First-principles data

Q: What does vdW-DF-cx give for the manganese iron sulfide MnFeS2 (P-4m2, No. 115)?
A: The volume is 15.9 Å³/atom.

Task: estimate the r2SCAN result for intermetallic NbMo (C2/m, No. 12).
Answer: resistivity at 300 K 6.6 μΩ cm

Task: estimate the r2SCAN result for Tl3AsSe3 (R3m, No. 160) (at 0.5 GPa).
Answer: calculated band gap 0.90 eV
In the lab, Tl3AsSe3 (R3m) at ambient pressure shows a band gap of 1.3 eV.

Q: What does PBEsol give for scheelite LuVO4?
A: The bulk modulus is 162 GPa.
Experiment gives LuVO4 (I41/amd) a bulk modulus of 147 GPa (powder, high-pressure X-ray diffraction in methanol-ethanol).

Q: What does BLYP+D4 give for ordered BeCdS0.5Te1.5 (Pmm2, No. 25)?
A: The formation energy is -0.53 eV/atom.

Task: estimate the BEEF-vdW result for intermetallic TaMo3Ni2 (Fmm2, No. 42).
Answer: density of states within about 0.2 eV of the Fermi level 1.047 states/eV per atom

Task: estimate the HSE06 result for Ba3SrO4 (Pm-3m) (+1.5% shear strain between [110] and [001]).
Answer: calculated band gap 3.45 eV

Task: estimate the SevenNet-l3i5 (machine-learned potential) result for TaPt2Ni (I4/mmm).
Answer: shear modulus (Hill average) 52.52 GPa, Young's modulus (Hill average) 145.9 GPa, elastic constant C11 259.1 GPa, elastic constant C12 204.4 GPa, elastic constant C13 189.3 GPa and elastic constant C33 287.3 GPa

Q: What does HSE06+D3(BJ) give for In2BiSbSe4Te2 (Cm)?
A: The calculated band gap is 0.37 eV.

Task: estimate the r2SCAN result for MoCo (P4/mmm) (-2% biaxial strain in the (001) plane).
Answer: lattice constant a 2.573 Å, lattice constant c 3.739 Å, density 10.39 g/cm³, mean distance to the nearest neighbour 2.573 Å, shortest distance from Mo to its first shell of neighbours 2.573 Å and longest distance from Mo to its first shell of neighbours 2.609 Å

Q: What does HSE06 give for the potassium praseodymium yttrium sulfide K3Pr2YS6 (C2/m, No. 12)?
A: The calculated band gap is 2.67 eV.

Task: estimate the r2SCAN+SOC result for Ti4C2AsSe (P-6m2, No. 187).
Answer: density of states within about 0.2 eV of the Fermi level 0.417 states/eV per atom

Task: estimate the HSE06 result for LuSbO4 (P2/c, No. 13).
Answer: calculated smallest direct gap 4.514 eV, shear modulus (Hill average) 74.22 GPa, Young's modulus (Hill average) 191.1 GPa, Poisson's ratio (Hill average) 0.287, longitudinal speed of sound in a polycrystal 5.577 km/s and transverse speed of sound in a polycrystal 3.047 km/s

Q: What does HISS give for intermetallic TiWPtAl3 (Amm2, No. 38) (-1% uniaxial strain along [010])?
A: The calculated band gap is 0.00 eV.

Q: What does optB86b-vdW give for Rh2In2Sn (P-3m1) (-3% biaxial strain in the (0001) plane) (remark: doubtful)?
A: The energy relative to the unstrained cell is 23.57 meV/atom.

Q: What does HSE06 give for SrClBr (P4/nmm, No. 129)?
A: The calculated smallest direct gap is 5.719 eV.

Q: What does TPSS give for Mg2BiAsP2 (P1, No. 1)?
A: The hole mass (harmonic mean over directions) is 0.223 m_e.

Task: estimate the GFN1-xTB (tight binding) result for Ga5NPAs3 (Cm, No. 8).
Answer: shear modulus (Hill average) 34.67 GPa, Young's modulus (Hill average) 87.98 GPa, Poisson's ratio (Hill average) 0.269, Vickers hardness (empirical estimate) 5.234 GPa, longitudinal speed of sound in a polycrystal 4.739 km/s and transverse speed of sound in a polycrystal 2.664 km/s

Task: estimate the PBEsol result for the chromium nickel selenide CrNiSe2 (P-31m, No. 162) (on the lattice of TiCrSe2) (remark: without LO-TO splitting).
Answer: highest zone-center phonon 201 cm-1

Task: estimate the HSE06 result for the yttrium scandium nitride Y2ScN2 (Cm, No. 8).
Answer: density of states within about 0.4 eV of the Fermi level 0.271 states/eV per atom and energy of mixing from Sc3N2 and Y3N2 in the P-3m1 structure 58.66 meV/atom

Q: What does MS0 give for CdBe3STe3 (R3m, No. 160)?
A: The hole mass (harmonic mean over directions) is 0.345 m_e.

Q: What does r2SCAN give for AlGe2Sb (I-42d, No. 122) (+0.8% biaxial strain in the (001) plane) (remark: without LO-TO splitting)?
A: The highest zone-center phonon is 363 cm-1.

Q: What does PBEsol+DMFT give for the gold niobium telluride Au3NbTe4 (P-43m, No. 215)?
A: The largest lasting moment of a d shell in the paramagnet is 0.047 μB and the largest instantaneous moment of a d shell is 1.743 μB.

Task: estimate the r2SCAN result for CsAg3Se2 (P-3m1).
Answer: lattice constant a 5.928 Å, lattice constant c 6.683 Å, density 5.017 g/cm³ and mean distance to the nearest neighbour 2.712 Å